Ba3CaIr2O9 (P-3m1): theory against experiment

Lattice constant a: calculated: r²SCAN 5.826 Å | experiment: 5.83 Å (polycrystal, powder X-ray diffraction)
Lattice constant c: calculated: r²SCAN 7.164 Å | experiment: 7.166 Å (polycrystal, powder X-ray diffraction)